Computed values

TiO2-II (Pbcn), -0.5% uniaxial strain along [001] by WC => calculated band gap 2.68 eV; vs experiment: TiO2 (Pbcn): band gap 3.18 eV (powder, nanostructure, valence-loss EELS and UV-VIS diffuse reflectance)
TiSi2O6 (C2), +1% biaxial strain in the (100) plane by DFT (PBEsol) => calculated smallest direct gap 4.312 eV